Simulation summary

At the r2SCAN, with independent particles level, Sc6Al2N (Fm-3m, #225) shows an extinction coefficient κ of the film at a wavelength of 365 nm of 1.79 and a 365 nm refractive index (RI) of the film of 1.80.

According to DFT-r2SCAN, TmSiO (R-3m, #166) has a mass density of 7.18 g/cm^3.

At the DFT-r2SCAN level, Cs4Hg3ZnIn2Al2Te12 (C2) shows a mass density of 5.25 g/cm^3, an energy above the convex hull of competing phases of 2 meV per atom and a cohesive energy Ec of 2.62 eV atom⁻¹.

According to r2SCAN+DMFT at 600 K, paramagnetic, with an assumed rate for phonons, LiNi7O8 (Fm-3m) has a DMFT-calculated specific electrical resistance at 600 K of 380 uOhm cm.

At the DFT-r2SCAN level, Li2NiGeO4 (P4_122, #91) shows a cell volume per atom of 8.7 Å^3/atom.

At the DFT-r2SCAN level, ordered BaHf0.25Ti0.75O3 (R3m, #160) shows a hydrostatic piezoelectric charge coefficient of 11.4 pC/N, a minimum principal converse piezoelectric coefficient d with the field along the polar axis of 2.0 pC/N, a largest shear piezoelectric strain constant of 34.9 pC/N and a maximum thickness-shear electromechanical coupling coefficient k² of 18.3 %.

At the r2SCAN+rVV10 level, ZnB4N4 (P-3m1) shows a mass density of 3.09 g/cm^3, an energy above the convex hull of competing phases of 37 meV per atom, a cohesive energy Ec of 6.33 eV atom⁻¹ and a density of states at the Fermi level of 0.04 per eV per atom.

According to r2SCAN+rVV10, CaAgBi (P6_3mc, #186) has a formation energy per atom of -0.65 eV atom⁻¹.

According to r2SCAN+rVV10, Li2NbVS4 (Pmma, #51) has a total magnetic moment per atom of 0.00 Bohr magnetons per atom.

According to AMSET without the carriers' screening of phonons (r2SCAN's bands fitted to HSE06's, with spin-orbit coupling), Zn11SiSb9As (P1, #1) (temperature: 600, bands: hse06, carriers: holes, doping: 19) has a relative contribution of polar optical phonons to hole scattering in the pure crystal at 600 K of 90 %, an intrinsic hole–polar-phonon scattering rate at 600 K of 30.4 per ps, a hole conductivity σp from AMSET (10¹⁹ holes/cm³, 600 K) of 183 S/cm and a Seebeck coefficient calculated with AMSET at 600 K and a hole concentration of 10¹⁹ cm⁻³ of 301 μV K⁻¹.

According to DFT-r2SCAN, the (02-21) surface of Ca2Mg2Cu6Zn9 (R-3m) has an E_surf of 1.18 J/m^2.

According to DFT-r2SCAN, Y3InN2 (P6_3/mmc, #194) has a total magnetic moment per atom of 0.00 Bohr magnetons per atom.

At the r2SCAN+rVV10 level, CrVO2(OH)2 (P2_1/c, #14) shows a largest atomic magnetic moment of 2.39 Bohr magnetons, a saturation magnetic polarisation Js of 0.19 T and a min(E_non-FM) − EFM of -19 meV per magnetic atom.

According to DFT-r2SCAN, the (101) surface of CuBe2BS4 (P-42m) (remark: may be polar) has an E_surf of 0.61 J/m^2.

According to TASK, BaSe2 (barium diselenide) (P6_3/mmc, #194) has a computed Eg,dir^TASK − Eg,fund^TASK of 0.06 eV.

At the DFT-r2SCAN level, MnCo2Ni (Fm-3m, #225) shows a mass density of 8.39 g/cm^3, an energy above the convex hull of competing phases of 168 meV per atom, a cohesive energy Ec of 4.32 eV atom⁻¹ and a density of states at the Fermi level of 1.01 per eV per atom.

According to r2SCAN+rVV10, chalcopyrite cadmium germanium diarsenide (I-42d, #122) has a modulus of rigidity (G) of 31 GPa and a Young's modulus of 80 GPa. In the lab, it shows a shear modulus of 29.5 GPa and a Young's modulus of 76 GPa.

At the r2SCAN, from the Fermi surface level, ZrP (zirconium monophosphide) (Fm-3m, #225) shows a mean intraband plasma frequency of 6.72 eV.

At the DFT-r2SCAN level, BeGeN2 (P-4m2, #115) (temperature: 300) shows a κL along c at 300 K (r2SCAN-BTE) of 67.24 W/(m K).

At the r2SCAN+rVV10 level, CuIn (P6_3/mmc, #194) shows a formation energy per atom of 0.02 eV atom⁻¹.

According to DFT-r2SCAN, Cu12Al3Si4 (I-43d) has a cell volume per atom of 12.3 Å^3/atom.

According to DFT-r2SCAN, KAuS (Cmcm, #63) has a computed band gap Eg of 2.44 eV.

According to r2SCAN, from the optical spectrum, MgTi2TaN4 (P4/mmm) has a Drude plasma frequency of 6.71 eV.

At the fully quasi-harmonic phonons in HSE06 (with r2SCAN's k-mesh correction) level, FeSi-type osmium monosilicide shows a HSE06 fully quasi-harmonic mean linear CTE at 300 K of 4.1 ppm/°C.